Computed values

Crystal; Space group; Functional; Formation enthalpy [eV per atom]; lab value
ordered GeSe0.5S0.5; Pmc21; r²SCAN+rVV10; -0.2; -
double perovskite La2MnTiO6; -; PBE; -3.0; -
CsRb2OCl; I4/mcm; PBEsol; -1.4; -
Zr2Ni7; C2/m; PBE; -0.4; formation enthalpy = -413.4 kJ/mol (powder, calorimetry)
LaMgCu2; R-3m; r2SCAN; -0.1; -
LiVMoO6; Cm; r²SCAN+rVV10; -2.3; -
LiMg2NCl2; P-3m1; r2SCAN; -1.6; -
LaCuBiSb; P4/nmm; r2SCAN; -0.7; -